Simulation summary

Task: estimate the DFT (PBEsol) result for orthorhombic Ir<sub>5</sub>Cr (space group Cmmm) (120° spin-spiral state).
Answer: theoretical band gap 0.00 eV

Task: estimate the MACE-MPA-0 (machine-learned potential) result for tetragonal Bi<sub>2</sub>Cd<sub>4</sub>O (space group I4/mmm).
Answer: volume 24.2 Å³/atom

Q: What does rigid-ion Morse (force field) give for BaCaTi2O6 (space group Pmm2) (+1.2% biaxial strain in the (100) plane) (remark: doubtful)?
A: The volume is 12.3 Å³/atom.

Q: What does MACE-MPA-0 (machine-learned potential) give for Mg2PbGeO4 (space group Cm) (remark: doubtful: it relaxed to a cell whose proportions differ from the given one's by over 8%)?
A: The volume is 15.1 Å³/atom.

Task: estimate the HSE06+D3 result for orthorhombic GaInO<sub>3</sub> (space group Cmc2<sub>1</sub>) ((010) plane strained biaxially by -1%).
Answer: lattice constant a 3.216 Å, lattice constant b 15.33 Å, lattice constant c 5.106 Å, density 6.138 g/cm³, mean distance to the nearest neighbour 1.901 Å and shortest distance from In to its first shell of neighbours 2.102 Å

Q: What does rVV10 give for C7H8N4S (space group P21) (at 2 GPa)?
A: The volume is 8.7 Å³/atom.
Experimentally, C7H8N4S (P21) at ambient pressure has a volume of 10.49 Å³/atom (296 K, diffraction).

Q: What does LDA+U give for rhombohedral C<sub>4</sub>Cl<sub>3</sub>CoO<sub>4</sub>Pb (space group R3)?
A: The lowest optical phonon at the zone centre (negative if imaginary) is 52.17 cm⁻¹.

Task: estimate the WC result for TaMo6 (space group Fmmm).
Answer: density of states within about 0.2 eV of the Fermi level 0.525 states/eV per atom

Q: What does EAM (force field) give for WMo6 (space group C2/m)?
A: The shear modulus (Hill average) is 129.2 GPa, the Young's modulus (Hill average) is 335.4 GPa, the Poisson's ratio (Hill average) is 0.298, the longitudinal speed of sound in a polycrystal is 6.257 km/s, the transverse speed of sound in a polycrystal is 3.355 km/s and the elastic Debye temperature is 445.5 K.

Q: What does MS-B86bl give for tetragonal Bi<sub>2</sub>Ba<sub>5</sub>OSe (space group P4/mmm)?
A: The formation energy is -1.58 eV/atom.

Q: What does HSE12 give for rhombohedral BiInNaCs (space group R3m)?
A: The theoretical band gap is 0.82 eV.

Task: estimate the HSE06 hybrid DFT result for rhombohedral BiOsCa<sub>2</sub>O<sub>6</sub> (space group R-3) ((0001) plane strained biaxially by -2%).
Answer: largest spin moment on one atom 2.246 μB, median energy of the optical transitions 6.857 eV, energy relative to the unstrained cell 10.81 meV/atom and mean in-plane stress, positive in tension -6.106 GPa

Task: estimate the MACE-MPA-0 (machine-learned potential) result for tetragonal Cr<sub>4</sub>W (space group I4/m).
Answer: lowest optical phonon at the zone centre (negative if imaginary) 140.7 cm⁻¹

Q: What does HSE06+D3 give for triclinic C<sub>18</sub>H<sub>10</sub>Cl<sub>2</sub>O<sub>2</sub>S<sub>2</sub> (space group P-1) (at 8 GPa)?
A: The volume is 8.7 Å³/atom.
Experiment gives C18H10Cl2O2S2 (P-1) at ambient pressure a volume of 11.20 Å³/atom (130 K, diffraction).

Q: What does r2SCAN meta-GGA give for ZnV2Se4 (space group C2/m)?
A: The density of states within about 0.2 eV of the Fermi level is 0.444 states/eV per atom.

Q: What does HSE06 hybrid DFT give for BaNiO3-type barium titanium selenide (-2% strain applied along the [0001] axis)?
A: The theoretical band gap is 0.00 eV.
Measurements on unstrained BaTiSe3 (P63/mmc) find a band gap of 0.2 eV (polarised FTIR transmission).